crystal & symmetry & functional & remark & result & experimental value \\
\hline
Cu3Sm3Sb4 & I-43d & HSE06 & 4f levels left out & theoretical direct band gap 0.59 eV; bandgap calculated with spin–orbit coupling (SOC) 0.40 eV; theoretical min. direct gap (incl. SOC) 0.52 eV & - \\
IrRh2MgO6 & R3 & r2SCAN & - & theoretical direct band gap 0.59 eV & - \\
Sr2CaPN & P4/mmm & HSE06 & - & theoretical direct band gap 1.07 eV; bandgap calculated with spin–orbit coupling (SOC) 1.07 eV & - \\
VAgF6 & P4_2/mcm & HSE06 & - & theoretical direct band gap 2.51 eV; bandgap calculated with spin–orbit coupling (SOC) 2.41 eV & - \\
UMnBaO6 & P312 & HSE06 & - & theoretical direct band gap 3.64 eV; bandgap calculated with spin–orbit coupling (SOC) 3.17 eV & - \\
NpS2Br2 & C2/m & HSE06 & - & theoretical direct band gap 2.08 eV & - \\
Cu2TiS3 & Cc & HSE06 & - & theoretical direct band gap 1.54 eV; bandgap calculated with spin–orbit coupling (SOC) 1.35 eV & - \\
Ba3O2At2 & C2/m & HSE06 & - & theoretical direct band gap 3.55 eV; bandgap calculated with spin–orbit coupling (SOC) 3.03 eV; theoretical min. direct gap (incl. SOC) 3.03 eV & - \\
RhSr2H5 & I4mm & HSE06 & - & theoretical direct band gap 1.29 eV; bandgap calculated with spin–orbit coupling (SOC) 1.12 eV & - \\
MgCuYTe3 & P2_1/m & HSE06 & - & theoretical direct band gap 1.12 eV; bandgap calculated with spin–orbit coupling (SOC) 0.88 eV; theoretical min. direct gap (incl. SOC) 1.04 eV & - \\
CaSe2O5 & Pbca & HSE06 & - & theoretical direct band gap 4.90 eV; bandgap calculated with spin–orbit coupling (SOC) 4.90 eV & - \\
TiPdTeO6 & P-31c & r2SCAN & - & theoretical direct band gap 1.68 eV; bandgap calculated with spin–orbit coupling (SOC) 1.64 eV & - \\
elpasolite K2LiScF6 & Fm-3m & HSE06 & - & theoretical direct band gap 9.48 eV; bandgap calculated with spin–orbit coupling (SOC) 9.46 eV & - \\
LiZrCO7P & P2_1 & HSE06 & - & theoretical direct band gap 6.37 eV; bandgap calculated with spin–orbit coupling (SOC) 6.27 eV & - \\
TaRbTeO6 & Imma & HSE06 & - & theoretical direct band gap 4.56 eV; bandgap calculated with spin–orbit coupling (SOC) 4.12 eV; theoretical min. direct gap (incl. SOC) 4.57 eV & - \\
SrAlF5 & C2/c & r2SCAN & - & theoretical direct band gap 7.88 eV & - \\
Ba2(ClO2)4·7H2O & C2/c & HSE06 & - & theoretical direct band gap 4.46 eV; bandgap calculated with spin–orbit coupling (SOC) 4.46 eV & - \\
C6H20BGaO & P-1 & HSE06 & - & theoretical direct band gap 7.08 eV; bandgap calculated with spin–orbit coupling (SOC) 7.05 eV & - \\
AuRbF2 & P6_3/mmc & HSE06 & - & theoretical direct band gap 5.26 eV; bandgap calculated with spin–orbit coupling (SOC) 4.34 eV; theoretical min. direct gap (incl. SOC) 4.90 eV & - \\
C4H8CoO7 & P-1 & HSE06 & - & theoretical direct band gap 3.63 eV & - \\
VTaO5 & Pnma & HSE06 & - & theoretical direct band gap 3.58 eV; bandgap calculated with spin–orbit coupling (SOC) 3.54 eV; theoretical min. direct gap (incl. SOC) 3.57 eV & - \\
BaGeV2O8 & C2/m & HSE06 & - & theoretical direct band gap 5.00 eV; bandgap calculated with spin–orbit coupling (SOC) 4.67 eV & - \\
Rb3BS3 & P2_1/c & HSE06 & - & theoretical direct band gap 3.73 eV; bandgap calculated with spin–orbit coupling (SOC) 3.70 eV & - \\
Pt3Ta2S8 & Pbam & HSE06 & - & theoretical direct band gap 1.41 eV; bandgap calculated with spin–orbit coupling (SOC) 1.16 eV; theoretical min. direct gap (incl. SOC) 1.34 eV & - \\
silicon monophosphide & P-3m1 & HSE06 & - & theoretical direct band gap 2.64 eV; bandgap calculated with spin–orbit coupling (SOC) 1.11 eV & SiP (Cmc21): band gap = 1.71 eV \\
Sr6CoC2N7 & P2_12_12 & HSE06 & - & theoretical direct band gap 2.33 eV & - \\
Sb2Te2S & Pnma & r2SCAN+rVV10 & - & theoretical direct band gap 0.35 eV; bandgap calculated with spin–orbit coupling (SOC) 0.27 eV & - \\
AgCa2SbO6 & P2_1/m & HSE06 & - & theoretical direct band gap 1.78 eV; bandgap calculated with spin–orbit coupling (SOC) 1.76 eV; theoretical min. direct gap (incl. SOC) 1.79 eV & - \\
MgCa2BaSe4 & Cmcm & HSE06 & - & theoretical direct band gap 3.00 eV; bandgap calculated with spin–orbit coupling (SOC) 2.68 eV & - \\
PuGd2O6 & P-3m1 & HSE06 & - & theoretical direct band gap 1.87 eV & - \\
PuBiCaO6 & P-31c & HSE06 & - & theoretical direct band gap 2.70 eV & - \\
ThK5F9 & Cmc2_1 & HSE06 & - & theoretical direct band gap 8.22 eV; bandgap calculated with spin–orbit coupling (SOC) 8.19 eV; theoretical min. direct gap (incl. SOC) 8.20 eV & - \\